Cs2Ba5Au10Sn2 in R-3m by GGA-PBE => density 7.88 g/cm³, energy above competing phases 25 meV/atom, cohesive energy 3.15 eV/atom, states at Fermi level 0.53 per eV per atom
Pd2CuAg7 in Pm by r²SCAN => density 10.57 g/cm³, energy above competing phases 37 meV/atom, cohesive energy 3.25 eV/atom, states at Fermi level 0.28 per eV per atom
KCu5Te3 in P3m1 by r²SCAN+rVV10 => density 6.33 g/cm³, cohesive energy 3.38 eV/atom, states at Fermi level 0.143 per eV per atom
Ag3Te2 in P4/nmm, (113) slab by r²SCAN (remark: perhaps lowered by a distortion) => surface energy 0.22 J/m2
L12 LaPd3 by BEEF-vdW => volume 19.5 Å³/atom [experimental value: volume = 18.89 Å³/atom (diffraction)]
BaV2O6 in P-31m, (10-11) surface by band alignment in G0W0 (on r²SCAN's bands) => ionisation energy by G0W0 at the most stable face 7.62 eV, electron affinity by G0W0 4.75 eV
Cd(NH3)2Br2 in Cmcm by r²SCAN+rVV10 => magnetic moment 0.00 μB/atom
Tb2Ni2In in Cmmm by r²SCAN => density 8.99 g/cm³, energy above competing phases -36 meV/atom, states at Fermi level 0.54 per eV per atom
Si: silicon with 1 C and 3 O added, and 1 Si removed, structure 8a5038 by PBEsol => energy from the start -0.36 eV
Li3(SO4)I in P6_3mc by r²SCAN => formation energy -1.84 eV/atom
zinc-doped GaSb with a dopant concentration of 10^20.2 cm⁻³, annealed at 350 °C after growth at 700 °C, an anion share of 0.6 and a hydrogen partial pressure of 10^−3 bar by HSE (33% exact exchange) defect energies in mass action (remark: in holes, at the solubility limit) => log10 of the doping limit per cm³ 20.54
defect chalcopyrite CdGa2S4 in I-4 by r²SCAN+rVV10 => volume 22.4 Å³/atom [experimental value: volume = 22.37 Å³/atom (diffraction)]
NdMg2Ni in Cmcm by r²SCAN => volume 21.5 Å³/atom
L10 PtZn, (102) slab by GGA-PBE => work function 4.57 eV
Zn4SiTe6 in P21 by r²SCAN+rVV10 => formation energy -0.39 eV/atom
Rh6Ir3Au in P4/mmm by GGA-PBEsol => volume 14.0 Å³/atom
Y2Se3 in Fddd by r²SCAN+rVV10 => magnetic moment 0.00 μB/atom
LaPt2Si2 in P4/nmm by r²SCAN => magnetic moment 0.00 μB/atom
Al4CO4 in Cmc2_1 by HSE => computed band gap 4.71 eV
calcite (CaCO3) by a hybrid's calculation of manganese's light (HSE06 ΔSCF on r²SCAN+U's structure, scaled to measurement) => energy of Mn²⁺'s emission 2.05 eV
UTiO5 in C2/c, (100) slab by r²SCAN+rVV10 => semilocal ionisation energy 8.45 eV, semilocal electron affinity 6.31 eV
NaInO2 in I4_1/amd by r²SCAN => hole self-trapping energy 0.41 eV, depth of the self-trapped hole's level 1.35 eV
KMgH3 in Pm-3m by r²SCAN => magnetic moment 0.00 μB/atom
GaAlPSe in P-3m1, (0001) slab by HSE06, with the vacuum from r²SCAN+rVV10 => ionisation energy by HSE06 4.93 eV, electron affinity by HSE06 3.21 eV